NiAs-type MgTe, +3% shear strain between [1-100] and [11-20]
functional: LDA
static dielectric constant: 19
experimental value: unstrained MgTe (β, wurtzite, P63mc): static permittivity = 6.1

CuSr2O3 [Immm, No. 71], +2% uniaxial strain along [001], other dimensions held
functional: HSE
calculated band gap: 0.0 eV
experimental value: unstrained CuSr2O3 (single-chain cuprate, Immm): band gap = 1.5 eV

AlGaIn2As4 [Amm2, No. 38]
functional: PET-OMAD-S (machine-learned potential)
mean lattice thermal conductivity at 300 K: 14.18 W/(m K)
mean lattice thermal conductivity at 300 K with a single isotope of each element: 14.23 W/(m K)

Co3Nb [Fmmm, No. 69]
functional: LDA
remark: doubtful
volume: 11 Å³ per atom